[r2SCAN meta-GGA] Zn2SeTe [P-6m2, hexagonal]: computed energy band gap = 0.0 eV; vs experimental value: ZnSe0.5Te0.5 (alloy, F-43m): band gap = 2.3 eV
[PBE+U] NiCdMgF6 [P-31c, trigonal]: volume per atom = 13 Å³ per atom
[PBE+D3] Ba2HgZnO4 [P4/mmm] (remark: without LO-TO splitting): top zone-centre optical mode = 587 cm⁻¹
[PBEsol+U] epsilon-HFeO2 [Pmn2_1, orthorhombic]: maximum spin magnetic moment on a single atom = 3.975 μ_B; vs experimental value: HFeO2 (Pnma): ordered moment = 3.64 μB (for Fe, at 65 K, by neutron diffraction, on a powder)
[r²SCAN+rVV10] Mo3NbTa4C4 [Pm, monoclinic] (remark: doubtful: it includes the strain energy of another functional's geometry): formation energy from the elements = -0.5 eV atom⁻¹
[DFT (PBE)] magnesium oxide [Fm-3m, cubic], +3% uniaxial strain along [111], other dimensions held: avg. NN distance rNN = 2.148 Å, min. Mg–1NN distance = 2.148 Å, longest center-to-vertex distance in the Mg coordination polyhedron = 2.148 Å
[DFT (PBE)] Si2N2O [Cmc21], -0.5% uniaxial strain along [001]: computed energy band gap = 5.0 eV
[DFT (PBEsol)] SnSi3O8 [P2/m, monoclinic]: hole eff. mass (directional harmonic avg.) = 1.321 m_0
[DFT (PBEsol)] PbSnCs2Cl6 [P4/mmm, tetragonal], +1% biaxial strain in the (001) plane: lattice parameter a = 5.624 Å, unit-cell parameter c = 11.09 Å, mass density = 3.807 g/cc, avg. NN distance rNN = 3.010 Å, min. Cs–1NN distance = 3.917 Å, longest center-to-vertex distance in the Cs coordination polyhedron = 3.982 Å
[SevenNet-l3i5 (machine-learned potential)] hcp gold: volume per atom = 18 Å³ per atom; vs experimental value: volume = 17.77 Å³/atom (diffraction)
[PET-MAD-S 1.6 (machine-learned potential)] NbSSe, sheet: formation energy from the elements = -1.1 eV atom⁻¹
[PBEsol+D3] tin dioxide [P6_222, hexagonal] (remark: doubtful: it includes the strain energy of another functional's geometry): formation energy from the elements = -1.1 eV atom⁻¹; vs experimental value: SnO2 (P42/mnm): formation enthalpy = -580.8 kJ/mol (298 K, combustion calorimetry)
[PBE0@PBE] ZrGeSi2O8 [P2/m], +1% biaxial strain in the (100) plane: computed energy band gap = 4.2 eV
[DFT (PBEsol)] Al2PSb [R3m, rhombohedral], at 8 GPa (remark: without LO-TO splitting): top zone-centre optical mode = 464 cm⁻¹
[PET-OMAD-S (machine-learned potential)] Hf4CN3 [C2/m, monoclinic], C2/m order with 46% unlike pairs: B0 = 258 GPa
[r2SCAN meta-GGA] ScSbSeTe2, 2D sheet: computed smallest direct gap = 1.210 eV
[HSE06@PBE] 3R-WS2 [R3m], at 1.5 GPa: computed smallest direct gap = 2.497 eV; vs experimental value: WS2 (3R, R3m) at ambient pressure: smallest direct gap = 2.06 eV (77 K, A exciton transition energy, exciton binding not added)
[PBE0@PBE] cubic PbHfO3 [Pm-3m]: computed smallest direct gap = 4.217 eV; vs experimental value: PbHfO3 (perovskite, Pbam): band gap = 3.4 eV (optical measurement)
[DFT-LDA] AlYLa2O6 [C2/m, monoclinic]: volume per atom = 13 Å³ per atom
[PBE0] Sn2Pb3S2Se3 [R3m, rhombohedral], +3% biaxial strain in the (001) plane, other dimensions held (remark: doubtful: the step to a band edge, which was taken from another method's bands, may not hold here): computed energy band gap = 0.9 eV
[optB88-vdW] Zr3Ti4N7 [C2/m], +1.6% uniaxial strain along [001]: DOS near EF (about ±0.4 eV) = 0.418 states/eV per atom
[GFN1-xTB (tight binding)] Bi6Te5Se [P3m1, trigonal], +2% uniaxial strain along [1-100]: E_strained − E_unstrained = 1.266 meV atom⁻¹, uniaxial stress (tension positive) = 0.684 GPa
[DFT (PBEsol)] WGeTi [C2/m, monoclinic]: computed energy band gap = 0.0 eV
[r2SCAN meta-GGA] VCsBr3 [P6_3/mmc, hexagonal], +4.5% biaxial strain in the (10-10) plane, other dimensions held (remark: not the ground state): maximum spin magnetic moment on a single atom = 2.601 μ_B, E_strained − E_unstrained = 14.75 meV atom⁻¹, avg. in-plane stress (+ = tension) = 1.426 GPa; vs experimental value: unstrained VCsBr3 (P63/mmc): ordered moment = 1.87 μB (for V, neutron diffraction)